First-principles data

Within HSE06, CsKGe2H6 (Pm) is found to have a ΔE$_f$ of -0.14 eV per atom.
Within r2SCAN, tetragonal Ca$_2$Ir$_4$InSi$_3$ (calcium iridium indium silicide) (P-4m2, no. 115) is found to have an incompressibility of 156 GPa.
Within WC, orthorhombic TaNbMo$_2$ intermetallic (Pmmm, no. 47) (-1% biaxial strain parallel to (010)) is found to have a calculated energy gap of 0.00 eV.
monoclinic C$_7$H$_3$F$_2$N (P2$_1$/m, no. 11) (external pressure of 1.5 GPa) was studied in HSE06+D3, where its atomic volume equals 10.5 Å3/atom. Measurements on C7H3F2N (P21/m) at ambient pressure find a volume of 11.80 Å³/atom (172 K, diffraction).
Within GFN1-xTB (tight binding), Ga2AlP3 (Cm) (Cm order with 44% unlike pairs) is found to have an atomic volume of 22.1 Å3/atom.
Within r2SCAN, rhombohedral Sr$_2$CoGe (strontium cobalt germanide) (R3m, no. 160) (lattice parameters set to Sr$_2$IrGe values) (remark: doubtful: differences from other cells or methods may come from unequal k-meshes, smearings or other settings) is found to have a Voigt–Reuss–Hill shear modulus of 10.48 GPa, an aggregate Young's modulus Y (VRH) of 26.51 GPa, an elastic modulus C$_{11}$ of 56.02 GPa, an elastic modulus C$_{12}$ of 16.44 GPa, an elastic modulus C$_{13}$ of 2.46 GPa and an elastic modulus C$_{33}$ of 28.81 GPa.
Within r2SCAN, Nb3MoAl4 (P-1) is found to have a density of states within about 0.4 eV of the Fermi energy of 0.662 states/eV per atom.
Au9InSn2 (P-6m2) was studied in r2SCAN, where its atomic volume equals 20.8 Å3/atom.
monoclinic FePt$_3$Ni$_8$ intermetallic (P2/m, no. 10) was studied in r2SCAN (remark: doubtful: it includes the strain energy of another functional's geometry), where its ΔE$_f$ equals -0.13 eV per atom.
Within vdW-DF2, rhombohedral ZnCN$_2$ (R-3m, no. 166) (-2% uniaxial deformation along [1-100]) is found to have a ΔE vs. the undeformed cell of 1.306 meV atom⁻¹ and an applied uniaxial stress (σ > 0 for tension) of -1.724 GPa.
monoclinic Ga$_7$AlN$_8$ (gallium aluminum nitride) (Cm, no. 8) (external pressure of 2 GPa) was studied in GFN1-xTB (tight binding), where its atomic volume equals 12.6 Å3/atom.
tetragonal Ba$_4$Rh$_2$AgAuN$_2$ (I4/mmm, no. 139) was studied in HSE06, where its calculated energy gap equals 0.00 eV.
Within r2SCAN, Ti2Ru4Ni2B (I4/mmm) is found to have an atomic volume of 12.6 Å3/atom.
trigonal FeCoSe (iron cobalt selenide) (P-3m1, no. 164) was studied in rev-vdW-DF2, where its density of states within about 0.2 eV of the Fermi energy equals 0.752 states/eV per atom, its spin polarization P close to the Fermi level equals -14.41 % and its max. atomic spin moment m$_s$ equals 2.345 μB.
Within LDA, orthorhombic Ti$_2$SiGe (Pmmm, no. 47) (remark: without LO-TO splitting) is found to have a highest-frequency Γ mode without LO–TO splitting of 378 cm⁻¹.
MnRu (Pm-3m) was studied in LDA, where its calculated energy gap equals 0.00 eV.
cubic CSe$_2$ (Pa-3, no. 205) was studied in optB88-vdW, where its energy relative to the Pbcn phase equals -3.29 meV atom⁻¹.
monoclinic SrBiO$_3$ (shear strain of +2.25% between the [100] and [010] directions) was studied in HSE06, where its calculated energy gap equals 1.35 eV.
Within PBEsol, orthorhombic Ga$_4$BAs$_2$Sb$_3$ (Imm2, no. 44) is found to have a ΔE$_f$ of -0.04 eV per atom.
orthorhombic Nb$_2$Co$_2$Al intermetallic (Immm, no. 71) was studied in r2SCAN, where its mass density equals 7.709 g/cm3, its ⟨d$_{NN}$⟩ equals 2.410 angstrom, its lattice parameter a equals 3.906 angstrom, its b equals 4.990 angstrom, its c-axis lattice parameter equals 7.308 angstrom and its average of the 11 shortest interatomic distances from the Nb site equals 2.781 angstrom.
monoclinic Cd$_6$S$_2$SeTe$_3$ (C2/m, no. 12) was studied in r2SCAN, where its atomic volume equals 24.7 Å3/atom.
Within HSE06, AlB3As4 (R3m) (+3% uniaxial strain along [1-100], other dimensions held) is found to have a ⟨d$_{NN}$⟩ of 2.116 angstrom, a shortest As–X distance (X in the first shell) of 2.074 angstrom and a largest As–ligand distance in the first coordination shell of 2.326 angstrom.
MnPd6In (I4mm) was studied in PBEsol, where its calculated energy gap equals 0.00 eV.
tetragonal LaBi$_2$ intermetallic (P4/nmm, no. 129) was studied in LDA (remark: doubtful: it includes the strain energy of another functional's geometry), where its energy relative to the Cmcm phase equals 89.88 meV atom⁻¹.
hexagonal MnCoP (manganese cobalt phosphide) (P-62m, no. 189) was studied in PBEsol, where its incompressibility equals 220 GPa.
Within HSE06, orthorhombic CoRh$_3$Cu$_4$Al$_8$ intermetallic (Imm2, no. 44) (+0.75% biaxial strain parallel to (001)) is found to have a calculated energy gap of 0.00 eV.
Within PBEsol, tetragonal La$_3$Mn$_2$N$_3$P$_2$ (I4/mmm, no. 139) is found to have a min. optical phonon freq. at Γ (imag. as negative) of 90.02 cm⁻¹.
tetragonal Ta$_2$Co$_2$AlAs (tantalum cobalt aluminum arsenide) (I-42d, no. 122) (lattice parameters set to Ta$_2$Co$_2$AlSb values) was studied in HSE06, where its calculated minimum direct band gap equals 1.266 eV.
tetragonal RhCd$_3$Cu$_4$ intermetallic (I4/mmm, no. 139) (lattice parameters set to RhAu$_3$Cu$_4$ values) was studied in MACE-MPA-0 (machine-learned potential), where its elastic modulus C$_{44}$ equals 82.32 GPa, its VRH Poisson's ratio equals 0.367, its longitudinal sound velocity v$_l$ (polycrystalline) equals 4.542 km/s, its transverse wave speed c$_T$ in a polycrystalline solid equals 2.082 km/s and its Debye temperature Θ$_D$ from the average sound velocity equals 285.6 K.
Within HSE06+D3, rhombohedral Bi$_3$InS$_6$ (bismuth indium sulfide) (R3m, no. 160) (external pressure of 1.5 GPa) is found to have an atomic volume of 24.2 Å3/atom.
Within r2SCAN, U2Co3Si (P63/mmc) is found to have a magnetic moment of 0.39 μ_B/atom.
rhombohedral KScTe$_2$ (potassium scandium telluride) (R-3m, no. 166) was studied in PET-OMat-S (machine-learned potential), where its incompressibility equals 30 GPa.